First-principles data

With PBE0-1/3, we obtain for tetragonal Zn3Se2Te in I-4m2, no. 119 a computed Eg (direct) of 3.201 eV and a median optical transition energy E_med of 7.220 eV.
With HSE12, we obtain for rhombohedral SiCl3 in R-3, no. 148 (-2.4% equibiaxial strain in (0001)) a computed Eg (direct) of 6.957 eV.
Calculations on triclinic C12H16NiO2S8 in P-1, no. 2 (under 4 GPa) with DD-r2SCANH yield a computed Eg (direct) of 1.081 eV.
With HSE06+D3, we obtain for CClAs in I4mm (at 1.5 GPa) a computed Eg (direct) of 3.603 eV, an elastic stiffness constant C11 of 10.28 GPa, an elastic stiffness constant C12 of 14.44 GPa, an elastic stiffness constant C13 of 4.87 GPa, an elastic stiffness constant C33 of 27.82 GPa and an elastic stiffness constant C44 of -2.76 GPa.
Calculations on LiHTe in Pmc21 (+0.75% biaxial strain in the (100) plane) with BLYP yield a computed Eg (direct) of 1.924 eV.
Calculations on trigonal LaBiCu2O4 in P-3m1, no. 164 (in the LaYCu2O4 lattice) with DFT-PBEsol yield a computed Eg (direct) of 1.699 eV.
Calculations on hexagonal AsSeBr in P63mc, no. 186 with DD-r2SCANH yield a computed Eg (direct) of 1.872 eV.
With GW (G0W0@HSE06), we obtain for In2O3 in Cmc21 (+3% biaxial strain in the (001) plane) a computed Eg (direct) of 3.265 eV. In experiments on unstrained In2O3 (Ia-3), the band gap is 2.95 eV (ceramic, diffuse reflectance).
Calculations on orthorhombic NaBa2Sr2B3N6 in Fmmm, no. 69 with AM05 yield a computed Eg (direct) of 2.729 eV.
With DFT-HSE06, we obtain for orthorhombic TiSn3O8 in Immm, no. 71 (+2% equibiaxial strain in (001)) a computed Eg (direct) of 3.438 eV, a directionally averaged hole effective mass (harmonic mean) of 1.567 mₑ and an average in-plane stress (tensile positive) of 10.46 GPa.
Calculations on monoclinic CaMg5Se6 in C2/m, no. 12 ((100) biaxial strain, ε∥ = +1.6%, ε⊥ = 0) with GLLB-SC yield a computed Eg (direct) of 4.362 eV.
With DFT-HSE06, we obtain for tetragonal KBaTeF in P4/nmm, no. 129 a computed Eg (direct) of 2.967 eV.
With DFT-HSE06, we obtain for rhombohedral Y2ScAlO6 in R-3, no. 148 a computed Eg (direct) of 6.021 eV and a median optical transition energy E_med of 10.32 eV.
With DFT (LDA), we obtain for monoclinic RbZn2I5 in C2, no. 5 a computed Eg (direct) of 2.732 eV.
With DFT-HSE06, we obtain for monoclinic K2SnSeTe in P21/m, no. 11 (+2.25% [010] uniaxial strain) a computed Eg (direct) of 1.533 eV, a strain energy of 1.823 meV atom⁻¹ and a σ (uniaxial, tension positive) of 0.687 GPa.
Calculations on trigonal BaAlGeH in P3m1, no. 156 (+0.5% [0001] uniaxial strain) with HSE06@PBE yield a computed Eg (direct) of 1.630 eV.
Calculations on rhombohedral HfSeBr2 in R3m, no. 160 with DFT-HSE06 yield a computed Eg (direct) of 2.989 eV and a directionally averaged hole effective mass (harmonic mean) of 2.547 mₑ.
With DD-r2SCANH, we obtain for beta-cristobalite SiO2 in I-42d, no. 122 (-2.4% equibiaxial strain in (100)) a computed Eg (direct) of 10.72 eV. Experiment gives unstrained SiO2 (P42/mnm) an optical gap of 8.75 eV (single crystal, 290 K, optical absorption threshold).
With optB88-vdW, we obtain for Cu2HgZrS2Te2 in C2 a computed Eg (direct) of 0.390 eV.
Calculations on GaAl2P3 in Cc (-1% uniaxial strain along [100]) with DD-PBE0 yield a computed Eg (direct) of 2.509 eV.
Calculations on orthorhombic Zn4SSe2Te in Pmm2, no. 25 (under 2 GPa) with DFT-HSE06 yield a computed Eg (direct) of 1.869 eV.
Calculations on CsKNa2Cd4P4 in I4mm (on the lattice of CsKNa2Mg4P4) with DFT-HSE06 yield a computed Eg (direct) of 0.890 eV.
Calculations on cubic LiZrIrSi in F-43m, no. 216 with DFT-HSE06 yield a computed Eg (direct) of 2.805 eV, a directionally averaged hole effective mass (harmonic mean) of 0.607 mₑ, a Voigt–Reuss–Hill shear modulus of 86.60 GPa, a Young's modulus (Voigt–Reuss–Hill average) of 223.2 GPa, an elastic stiffness constant C11 of 259.1 GPa and an elastic stiffness constant C12 of 134.6 GPa.
Calculations on hexagonal InAl3S4 in P63mc, no. 186 (+3% equibiaxial strain in (0001)) with HSE06+D3 yield a computed Eg (direct) of 2.602 eV and an average in-plane stress (tensile positive) of 3.503 GPa.